Task: estimate the DFT-r2SCAN result for Al2Te3 (space group Cc) (at 1 GPa) (remark: without LO-TO splitting).
Answer: top zone-centre optical mode 364 cm-1

Q: What does DFT-r2SCAN give for Al2 B2 Ca1 O7 (space group R32) (remark: without LO-TO splitting)?
A: The top zone-centre optical mode is 1276 cm-1.

Q: What does PET-MAD-S 1.6 (machine-learned potential) give for LiAuTe (space group P63mc) (remark: without LO-TO splitting)?
A: The top zone-centre optical mode is 219 cm-1.

Task: estimate the DFT-r2SCAN result for Al1 Nb1 Ti1 W1 (space group P4mm) (at 5 GPa) (remark: without LO-TO splitting).
Answer: top zone-centre optical mode 327 cm-1

Task: estimate the DFT-r2SCAN result for Nb2 Ti6 V1 Zn3 (space group Cmmm) (-2.4% (001) biaxial strain) (remark: without LO-TO splitting).
Answer: top zone-centre optical mode 271 cm-1

Task: estimate the DFT-r2SCAN result for BiNbO4 (space group Cmc21) (+2.25% uniaxial strain along [010], other dimensions held) (remark: without LO-TO splitting).
Answer: top zone-centre optical mode 880 cm-1
Experimentally, unstrained BiNbO4 (Pnna) has a highest zone-centre phonon of 894 cm⁻¹ (powder, Raman scattering at room temperature).

Q: What does DFT-r2SCAN give for Ga3PO7 (space group R3m) (remark: without LO-TO splitting)?
A: The top zone-centre optical mode is 1137 cm-1.

Task: estimate the EAM (force field) result for h-TiAl₂ (-2% (100) biaxial strain) (remark: without LO-TO splitting).
Answer: top zone-centre optical mode 419 cm-1

Task: estimate the DFT-PBEsol result for Co2 Mo1 Nb2 Ta1 (space group Cmmm) (constrained to the TaNb₂W₂Mo lattice) (remark: without LO-TO splitting).
Answer: top zone-centre optical mode 184 cm-1

Q: What does DFT-r2SCAN give for Mg2 O6 Sr1 W1 (space group C2/m) (constrained to the Cd₂SrWO₆ lattice) (remark: without LO-TO splitting)?
A: The top zone-centre optical mode is 782 cm-1.

Q: What does HSEsol give for D019 WCo₃ (space group P6₃/mmc) (-3% (0001) biaxial strain) (remark: doubtful; without LO-TO splitting)?
A: The top zone-centre optical mode is 381 cm-1.

Task: estimate the DFT-r2SCAN result for Ca1 Mg1 O2 (space group R3m) (at 4 GPa) (remark: without LO-TO splitting).
Answer: top zone-centre optical mode 585 cm-1

Q: What does DFT-r2SCAN give for S1 Se1 Tl1 Y1 (space group P6̄m2) (uniaxial strain ε = -2.4% along [0001]) (remark: without LO-TO splitting)?
A: The top zone-centre optical mode is 283 cm-1.

Task: estimate the HSE06+D3 result for HP1-silicon disulfide (at 8 GPa) (remark: without LO-TO splitting).
Answer: top zone-centre optical mode 635 cm-1
Experiment gives SiS2 (bulk chain structure of edge-sharing tetrahedra, Ibam) at ambient pressure a highest zone-centre phonon of 630 cm⁻¹ (Raman).

Q: What does DFT-r2SCAN give for Pt1 Sb2 Zr6 (space group P6̄2m) (+1.2% (112̄0) biaxial strain) (remark: without LO-TO splitting)?
A: The top zone-centre optical mode is 219 cm-1.

Task: estimate the DFT-HSE06 result for Ta2ZnAl (space group I4/mmm) (remark: without LO-TO splitting).
Answer: top zone-centre optical mode 309 cm-1

Task: estimate the DFT-PBEsol result for ordered Sn₀.₅Ge₃.₅C (space group I4̄m2) (remark: without LO-TO splitting).
Answer: top zone-centre optical mode 494 cm-1

Q: What does DFT-PBEsol give for calcium peroxide (space group C2/c) (remark: without LO-TO splitting)?
A: The top zone-centre optical mode is 888 cm-1.

Q: What does SOGGA11 give for Hf1 Te1 (space group I4₁md) (remark: without LO-TO splitting)?
A: The top zone-centre optical mode is 174 cm-1.

Task: estimate the DFT-PBEsol result for Cd4 Hg3 S6 Se1 (space group R3m) (at 1 GPa) (remark: without LO-TO splitting).
Answer: top zone-centre optical mode 298 cm-1

Task: estimate the DFT-r2SCAN result for Se2 Tl1 Y1 (space group P6₃/mmc) (remark: without LO-TO splitting).
Answer: top zone-centre optical mode 229 cm-1

Q: What does DFT-PBEsol give for Hg5 Mg2 S1 Te6 (space group R3m) (remark: without LO-TO splitting)?
A: The top zone-centre optical mode is 349 cm-1.

Q: What does DFT-HSE06 give for chalcopyrite silver indium telluride (at 2 GPa) (remark: without LO-TO splitting)?
A: The top zone-centre optical mode is 177 cm-1.
In the lab, AgInTe2 (I-42d) at ambient pressure shows a highest zone-centre phonon of 168 cm⁻¹ (far-infrared reflectivity).

Task: estimate the PET-OMat-S (machine-learned potential) result for Zn4SSe3 (space group P3m1) (at 6 GPa) (remark: without LO-TO splitting).
Answer: top zone-centre optical mode 335 cm-1